Computed values

gaseous SiCl(NH2), name: amidochlorosilicon
functional: ωB97M-V//ωB97X-D3(BJ)
ground-state spin multiplicity (2S + 1): 1

the reaction Ru(cymene)(chd)* → Ru(cyclo[C(C(CH3)2)CHCHC(CH3)CHCH])(chd)* + H* on Ru(0001) precovered with 0.6 cymene per nm², 1.59 nm² cell, chd: 1,3-cyclohexadiene, cymene: p-cymene
functional: RPBE//rev-vdW-DF2
remark: any barrier to entering the layer is left out
transition-state energy relative to the gas-phase reactant: 2.02 eV

amorphous Ga2O3, O atom (bonded to 3 Ga; 2.99 Å from the defect) at an O vacancy (charge 0; the missing O was bonded to 3 Ga; nearest metals Ga at 1.3 Å, Ga at 1.7 Å, Ga at 2.4 Å, Ga at 3.3 Å and Ga at 3.7 Å)
functional: DFT-r2SCAN
remark: such values missed their lab check; a learned potential made the glass
¹⁷O quadrupolar coupling constant C_Q: 4.42 MHz
asymmetry η<sub>Q</sub> of the quadrupole coupling tensor: 0.70

Ge(001)-(2×1):H, reaction Si (second layer) + Ge (top layer) → Si (top layer) + Ge (second layer) (direct exchange between the top two layers; the two bonded atoms swap places directly, with no adatom or vacancy to help), surface supercell of 2.56 nm²
functional: r2SCAN+rVV10
remark: not checked against measurements
E<sub>a</sub>: 3.08 eV
backward reaction barrier: 3.21 eV

atomic N adsorbed on Ge(100)-(2×1), with one Cl on each dimer atom, coverage of 0.78 nm⁻²
functional: r2SCAN+rVV10
remark: not checked against measurements; distant slab atoms move, so it may depend on the cell's size; a bond of the surface opens
binding energy to the surface (negative if bound): -3.49 eV
binding energy relative to ½ N<sub>2</sub> (negative = more stable than ½ N<sub>2</sub>): 1.31 eV

N on O's site in a stack of monoclinic ZrO<sub>2</sub>(010) between TiN(001) electrodes with 5.5 more O per nm², within the monoclinic ZrO<sub>2</sub> layer, d = 4.6 Å from the electrode's outermost plane, interface 1, 3 Zr neighbours, 9.2×10¹³ cm^-2
functional: DFT-r2SCAN
remark: one site in one model
defect charge state q at the Fermi level of the electrode: -1 e
ΔN<sub>Bader</sub> of the electrode due to the defect (positive for electrons gained): -0.33
Bader effective charge of the N atom (negative = electrons gained): -1.61 e
N–Zr bond length, the shortest bond of the N atom: 2.02 Å

bare TiN(100) versus amorphous SiO2 with 4.1 OH per nm², initial uptake of (2,4-dimethylpentadienyl)(ethylcyclopentadienyl)ruthenium after the inhibitor pyridine (100 Pa; a layer with a one-molecule gap in each cell wherever it stays), precursor at 10 Pa
functional: transition-state theory on optB88-vdW//r2SCAN+rVV10 (no better than guessing on published processes)
remark: r2SCAN+rVV10 missed its lab check on sticking probabilities; first steps on ideal surfaces, not a film's selectivity; one patch of a glass that a learned potential made; the limits are for a further step that takes 1 s or no time; the slab has a lower form; this approach missed its lab check on selectivity; uptake on SiO2 is rough; uptake on TiN(100) may be too low
lower limit of lg(r_TiN(100)/r_SiO<sub>2</sub>) at 150 °C: -69.3
upper-bound log10 uptake-rate ratio TiN(100)/SiO<sub>2</sub> at 150 °C: -65.0

the aqueous cleavage of the Al-O bond of Al(OH)2(H2O)-OSi(OH)3 (a cluster model of a silicate of Al) by oxalic acid, 3 further explicit waters, etchant at 1 mol/L, a path on which the metal first binds the new group
functional: ωB97M-V/SMD//B3LYP-D4
remark: this method missed its lab check; includes the metal's uptake of water; the metal may hold too few waters; forms with a further bridge, which can be much lower, were left out
electronic energy ΔE of the prereaction complex referenced to the free reactants: -109.3 kJ/mol
electronic energy of transition state 1 (aluminum–oxygen bond formation) referenced to the infinitely separated reactants: -73.3 kJ/mol
ΔE<sub>elec</sub>(separated reactants → IM1, bond unbroken, new metal-bound group other than H2O): -128.0 kJ/mol
electronic energy at the second saddle point (forming Al···O bond) with the separated reactants taken as zero: -104.3 kJ/mol
electronic energy of IM2 (uncleaved, with a new non-water group attached to the metal) relative to the sum of the isolated reactant energies: -178.5 kJ/mol
relative electronic energy of TS3 (H transfer, separated reactants set to zero): -122.5 kJ/mol

hexagonal Laves phase LuRe<sub>2</sub>, after r2SCAN structural relaxation
functional: DFT-r2SCAN
v<sub>F</sub> (Fermi-surface average): 4.66 ×10⁵ m/s

phosphorus-doped oxide (PSG) with 1 P per 8 Si (Si<sub>32</sub>P<sub>4</sub>O<sub>74</sub> cell), reaction Si-O + H2O → Si-OH + H-O of one molecule with one Si-O bond, attack on the Si of an SiO4 unit at one 1.62 Å bond chosen for a low saddle point, leaving O shared by 2 Si with a bridging angle of 132°
functional: PBE0-D3(BJ) on r2SCAN+rVV10 geometries
remark: barely checked against measurements; the glass is a bond-switching model; probably about 0.2 eV too low, to judge by coupled cluster on molecules
E(TS) − E(free molecule) − E(empty glass): 0.33 eV
E<sub>TS</sub> − E(lowest state of the molecule beside the bond): 0.89 eV

3-atom Ta cluster on the bare RuO<sub>2</sub>(110) surface, lowest-energy structure found, surface reactions included
functional: RPBE
remark: the same calculation in r2SCAN+rVV10 missed its lab check; an atom lies within the surface; it reacts with the surface, and a lower structure may well be missing; the slab's magnetism may be an artefact
island binding energy per atom with respect to well-separated adatoms (> 0 if bound): -0.03 eV
E<sub>form</sub> per atom (vs. bulk metal): -2.90 eV
binding energy per atom relative to free atoms (positive = bound): 10.37 eV

hydroxylated α-Al2O3(0001), with 15.3 bridging OH per nm², Al atom (bonded to H and 2 C, and to O of the surface) of intact adsorbed AlHMe2, coverage 0.73 per nm²
functional: PBEsol ΔSCF on r2SCAN+rVV10 geometries
remark: its lab check passed, but had no case like this; its calibration, in a metal, may not carry over
Al 2p3/2 core-electron binding energy (CEBE) from the adsorbate-free substrate's vacuum level on a scale anchored to one measured line: 77.01 eV

reaction Si3H8* → SiH3SiH2* + SiH3* on Si-terminated tetragonal MoSi2(112) precovered with 16.9 Si per nm², A = 1.24 nm²
functional: RPBE//rev-vdW-DF2
remark: the surface itself rearranges; the layer rearranges into a lower form than its reference; the layer has a lower arrangement that the search missed; counts from the reactant's rearranged layer; the reactant is unbound in this method, so this means little
activation barrier relative to the adsorbed reactant: 0.86 eV

NiAs-type PtBi (P6<sub>3</sub>/mmc, No. 194)
functional: r2SCAN + spin-orbit coupling
remark: not checked against measurements
G/A (ballistic) across (0001): 0.622 ×10¹⁵ S/m²
G/A (ballistic) across (10-10): 0.723 ×10¹⁵ S/m²
G/A (ballistic) across (11-20): 0.742 ×10¹⁵ S/m²
G/A (ballistic) across (10-11): 0.693 ×10¹⁵ S/m²
ballistic conductance per area, mean over all planes: 0.689 ×10¹⁵ S/m²

reaction 57/4 Mo3Si(s) + MoH2Cp2(g) → 19/4 Mo5Si3(s) + 10 Mo2C(s) + 6 H2(g)
functional: r2SCAN+rVV10//rev-vdW-DF2
remark: this method missed its lab check, putting depositions too far uphill
ΔE<sub>rxn</sub> (electronic): -2.19 eV
ΔG<sub>rxn</sub> (200 °C, each gas at 1 bar): -6.44 eV
ΔG<sub>rxn</sub> (300 °C, each gas at 1 bar): -7.05 eV
ΔG<sub>rxn</sub> (400 °C, each gas at 1 bar): -7.68 eV

ZrO<sub>2</sub> with the monoclinic P21/c structure and dual cation substitution by Ba (3.12%) and Ta (6.25%), stress-free, Zr<sub>29</sub>Ta<sub>2</sub>BaO<sub>64</sub> SQS supercell, one configuration
functional: DFT-HSE06
remark: not checked against measurements
calculated E<sub>g</sub> (counting any defect levels): 4.9 eV

B-Ta2O5 (C2/c), Nb on Ta's site
functional: DFT-HSE06
remark: this charge state isn't settled
closest niobium–oxygen distance, charge state +2: 1.79 Å
Δr(Nb) from the lattice site, q = +2: 0.24 Å
closest niobium–oxygen distance, charge state 0: 1.80 Å
Δr(Nb) from the lattice site, q = 0: 0.03 Å
closest niobium–oxygen distance, charge state -1: 1.82 Å
Δr(Nb) from the lattice site, q = -1: 0.03 Å

aqueous cleavage of the Si-H bond of Si-H on the dimer of a nine-atom cage cut from Si(100) and capped with H (a cluster model of silicon) by water, associative reaction in pure water with 3 more waters included explicitly
functional: ωB97M-V/SMD//B3LYP-D4
remark: this method missed its lab check
gas-phase electronic component of the free-energy barrier at 25 °C: 136.5 kJ/mol
continuum solvation term of the activation Gibbs energy ΔG‡ at 25 °C: -35.5 kJ/mol
contribution of the zero-point energy change to the free energy of activation at 25 °C: -9.3 kJ/mol
thermal enthalpy contribution to the Gibbs free energy of activation at 25 °C: -1.2 kJ/mol
contribution of the entropy of activation to ΔG‡ at 25 °C (−TΔS‡): 48.2 kJ/mol

Si–Si bond scission by OH⁻ in water for the silicon model cluster Si(OH)<sub>3</sub>–SiH<sub>3</sub>, no further explicit waters, etchant at 1 mol/L, associative path
functional: ωB97M-V/SMD//B3LYP-D4
remark: this method missed its lab check; the change with temperature is unreliable; with so few waters the separated reactants lie too high, so the etchant seems too reactive
Gibbs energy of activation at 80 °C taken as the largest increase from the reactants or any preceding minimum: 53.9 kJ/mol
log10 k (Eyring, per bond, k in s⁻¹, 80 °C, 1 M etchant): 4.9

gaseous IrO2(OH)2, name: dihydroxodioxoiridium
functional: B2GP-PLYP-D3(BJ)//ωB97X-D3(BJ)
remark: not checked against measurements; the double hybrid and the other functionals disagree
vertical detachment energy of the anion: 6.14 eV

a-In-Ga-O (In:Ga = 2:1) containing an H_i defect, 180-atom model no. 2, E<sub>F</sub> = E<sub>CBM</sub>, chemical potential from ½H<sub>2</sub>
functional: DD-PBE0
remark: a learned potential made the glass; not checked against measurements
site-minimum formation energy, charge +1: -0.74 eV
formation energy E<sub>f</sub> at the most favorable site for charge -1, with the -1 state restricted to the hydride: 0.77 eV

the gas-phase dissociative electron attachment e⁻ + SCl3 → SCl2 + Cl⁻
functional: ωB97M-V//ωB97X-D3(BJ)
remark: not checked against measurements
thermodynamic threshold energy at 0 K: -2.93 eV

α-cristobalite SiO2(101) with 4.9 single silanols per nm², band of the torsion of NH2 bonded to Mo (one mode per cell) at the reacting site after the step O-MoCl4* + NH3 → O-MoCl3(NH2)* + HCl (earlier: MoCl5 binds at O-H and loses Cl as HCl), 1.6 nm² cell
functional: rev-vdW-DF2
remark: such values missed their lab check in r2SCAN+rVV10; the product may have lower forms
band position (harmonic approximation): 468 cm⁻¹

native copper oxide modeled as Cu<sub>2</sub>O(100) with 5.6 bridging OH nm⁻², reaction Ru(EtCp)2 → C14H17Ru* + H* (by C-H scission, and then H2O leaves to the gas; Ru(EtCp)2 = bis(ethylcyclopentadienyl)ruthenium) at a full inhibitor layer of (dimethylamino)trimethylsilane (bound by SiMe3(NMe2) + H* → SiC3H9* + C2H7N; 2.8 per nm²), less one molecule per cell,, lateral cell area 1.43 nm², under 10 Pa of gas
functional: transition-state theory on r2SCAN+rVV10
remark: not checked against measurements; from a constrained structure, not a true saddle; the highest top is that of the by-product's leaving; the true top may be higher; with estimated vibrations
Arrhenius activation energy for reaction from the adsorbed state (250 °C): 1.60 eV
log10 of the first-order pre-exponential factor for reaction of the adsorbed species in s⁻¹ at 250 °C: 12.9
log10 of the rate constant from the adsorbed state in s⁻¹ at 250 °C: -2.5
log10 of the reactive uptake coefficient at 250 °C: -13.5

amorphous 3:2:1 indium-gallium-zinc oxide, O atom (bonded to 1 In, 1 Ga and 1 Zn; 3.24 Å from the defect) at an O vacancy (charge +2; the missing O was bonded to 4 In; nearest metals In at 2.4 Å, In at 2.6 Å, In at 2.6 Å, In at 2.7 Å and Ga at 3.8 Å)
functional: DFT-r2SCAN
remark: not checked against measurements; a learned potential made the glass; without the cell's charged background, about 0.2 eV higher per unit of positive charge; with the core hole its sign may differ
O 1s binding energy shift without final-state effects, relative to the O average in the defect-free film: -0.32 eV
O 1s BE shift (initial state only, same atom, defective minus pristine): 0.33 eV

slab model of the cubic ZrO<sub>2</sub> (110) surface (Fm-3m, free-standing, 8 cation layers), uncovered surfaces
functional: r2SCAN+rVV10
remark: not checked against measurements; the film left that phase as it relaxed, and what it became depends on the search; the k-mesh can miss a band edge
ionisation energy (mean of both faces): 5.53 eV
electron affinity referenced to the mean vacuum level of the two surfaces: 1.83 eV
calculated E<sub>g</sub> (counting any surface states): 3.7 eV

the reaction C2H5* → CH3CH* + H* on Rh(211)
functional: harmonic transition-state theory on RPBE//rev-vdW-DF2
log10 of the rate constant of the forward reaction in s⁻¹ at 200 °C: 10.4
log10 of the rate constant of the forward reaction in s⁻¹ at 300 °C: 10.8
log10 of the rate constant of the forward reaction in s⁻¹ at 400 °C: 11.2
log10 of the reverse reaction rate per site in s⁻¹ at unit coverages and 300 °C: 8.4

amorphous MoO<sub>3</sub> with 4.1 × 10¹⁴ OH/cm² (model of Mo native oxide), tetrakis(dimethylamido)hafnium adsorbed on a full inhibitor layer of acetic acid (bound by AcOH + OH* → C2H3O2* + H2O; 4.1 per nm²), less one molecule per cell,, supercell area of 1.46 nm²
functional: transition-state theory on optB88-vdW//r2SCAN+rVV10
remark: not checked against measurements; a structure isn't fully relaxed; its electronic state is in doubt; one patch of a glass that a learned potential made; the reference layer relaxed to a lower form; with estimated vibrations
Arrhenius activation energy for molecular desorption (250 °C): 1.66 eV
log10 k<sub>des</sub> (k<sub>des</sub> in s⁻¹) for desorption of the intact molecule at 150 °C: 0.7
log10 k<sub>des</sub> (k<sub>des</sub> in s⁻¹) for desorption of the intact molecule at 250 °C: 4.5
log10 k<sub>des</sub> (k<sub>des</sub> in s⁻¹) for desorption of the intact molecule at 350 °C: 7.0

SiHOCH(CH<sub>3</sub>)<sub>2</sub>* dissociation into SiOCH(CH<sub>3</sub>)<sub>2</sub>* and H* on the Si-terminated C49-TiSi<sub>2</sub>(021) surface (a < c < b)
functional: harmonic transition-state theory on optB88-vdW//rev-vdW-DF2
remark: the same calculation in rev-vdW-DF2 missed its lab check on barriers
log10 of the reverse reaction rate per site in s⁻¹ at unit coverages and 300 °C: 6.5

Ru(CO)<sub>4</sub> + Cl⁺ + 2e⁻ channel in the electron ionization of gas-phase RuCl(CO)<sub>4</sub>
functional: B2GP-PLYP-D3(BJ)//ωB97X-D3(BJ)
remark: not checked against measurements
thermodynamic threshold energy at 0 K: 15.49 eV

platinum silicide Pt<sub>2</sub>Si (I4/mmm, No. 139), (001) slab, outer planes as cut: Pt2/Si/Pt2/Si at depths of 0.0/1.5/3.0/4.5 Å, axes: 4.0 × 4.0 × 6.0 Å
functional: optB88-vdW//rev-vdW-DF2
remark: not checked against measurements
electron work function: 5.8 eV
experiment: Pt2Si (I4/mmm): work function 5.17 eV (photoemission in ultrahigh vacuum)

NH<sub>3</sub>* + Br* → NH<sub>2</sub>* + HBr* on γ-TiAl(110) (Al termination)
functional: harmonic transition-state theory on RPBE//rev-vdW-DF2
log10 of the reverse reaction rate per site in s⁻¹ at unit coverages and 300 °C: 8.6